DFT results

HSE06+D4 run on alpha-Si₃N₄, (112̄0) plane strained biaxially by +1%, remaining dimensions unchanged finished: theoretical smallest direct gap = 6.169 eV; vs lab value: unstrained Si3N4 (P31c): optical gap 5.6 eV (powder, diffuse reflectance edge)
AM05 run on ordered Sn₀.₆₂₅Si₀.₃₇₅ in Cm, monoclinic finished: energy of formation = 0.1 eV/atom
PET-MAD-S 1.6 (machine-learned potential) run on β-Ti3Au in Pm-3n, +1.6% biaxial strain in the (001) plane finished: volume = 17 Å³/atom; vs lab value: unstrained Ti3Au (Pm-3n): volume 16.54 Å³/atom (diffraction)
Tersoff (force field) run on wurtzite BeO, -3% [0001] uniaxial strain finished: volume = 7 Å³/atom; vs lab value: unstrained BeO (P63mc): volume 6.90 Å³/atom (diffraction)
PET-MAD-S 1.6 (machine-learned potential) run on MgTe in P6₃mc, hexagonal finished: lowest optical phonon at the zone centre (negative if imaginary) = 32.14 cm⁻¹
SevenNet-l3i5 (machine-learned potential) run on AgMo₂KC₂ in P6̄m2, hexagonal finished: lowest optical phonon at the zone centre (negative if imaginary) = 52.07 cm⁻¹
GGA-PBEsol run on ordered HfGe₀.₅Si₀.₅O₄ in I4̄, tetragonal, (001) plane strained biaxially by +1.6%, remaining dimensions unchanged finished: mean in-plane stress, positive in tension = 9.523 GPa
GGA-PBEsol run on Fe5Mn in P-3m1 (remark: doubtful: it includes the strain energy of another functional's geometry) finished: energy of formation = 0.1 eV/atom
PBEsol0 run on Sc₂Ge₂Te₅ in P3̄m1, trigonal finished: theoretical band gap = 1.7 eV
GGA-PBE run on Mn3Fe3Sn2N2 in P-4m2 finished: lattice constant a = 3.909 Å, lattice constant c = 7.843 Å, density = 8.281 g/cm³, mean distance to the nearest neighbour = 2.116 Å
WC run on rock-salt MoN (remark: doubtful: it includes the strain energy of another functional's geometry) finished: energy relative to the P63mc structure = 398.0 meV/atom
PBE0 run on Pb₂Ag₂ZrCa in P6̄2m, hexagonal, pressure: 4 GPa finished: theoretical smallest direct gap = 0.930 eV
r2SCAN+rVV10 run on B₆N₅P in Cm, monoclinic, under biaxial strain of +0.8% in the (001) plane (remark: doubtful) finished: density of states within about 0.4 eV of the Fermi level = 0.089 states/eV per atom
r²SCAN run on AsSbO₄ in Pnna, orthorhombic finished: energy of formation = -1.3 eV/atom
GGA-PBE run on SiNb₂N₃ in P3̄m1, trigonal finished: volume = 10 Å³/atom
PET-OMat-S (machine-learned potential) run on Zr3Si3N8 in P-6 finished: shear modulus (Hill average) = 36.86 GPa, Young's modulus (Hill average) = 101.1 GPa, elastic constant C11 = 173.2 GPa, elastic constant C12 = 127.2 GPa, elastic constant C13 = 73.49 GPa, elastic constant C33 = 284.0 GPa
r²SCAN run on BiPtEu in P6̄m2, hexagonal, pressure: 2 GPa (remark: doubtful: the cell isn't fully relaxed) finished: volume = 25 Å³/atom
GGA-PBEsol run on VZrO₄ in P4̄m2, tetragonal finished: density = 5.649 g/cm³, mean distance to the nearest neighbour = 1.984 Å, lattice constant a = 3.456 Å, lattice constant c = 5.072 Å, mean distance from the V site to its 8 nearest neighbours = 2.115 Å
DFT-LDA run on ordered W₀.₅Mo₀.₅Se₂ in P6̄m2, hexagonal, under biaxial strain of +2% in the (0001) plane finished: mean electron mass = 0.68 m_e
PET-MAD-S 1.6+D3(BJ) (machine-learned potential) run on GaSb, under biaxial strain of +2% in the (001) plane (remark: without LO-TO splitting) finished: top optical phonon = 220 cm-1; vs lab value: GaSb (F-43m): highest zone-centre phonon 226 cm⁻¹ (by Raman scattering, on a bulk sample)
PET-OMat-S (machine-learned potential) run on MnCrP in P4/nmm, tetragonal finished: energy of formation = -0.5 eV/atom
Stillinger-Weber (force field) run on Zn2SSe in R3m finished: volume = 21 Å³/atom
WC run on Sn₂Au₃Pd in C2/m, monoclinic, under biaxial strain of +1.5% in the (001) plane finished: density of states within about 0.4 eV of the Fermi level = 0.391 states/eV per atom
GGA-PBEsol run on Na₄AgCl₅ in Immm, orthorhombic finished: longest distance from Cl to its first shell of neighbours = 2.811 Å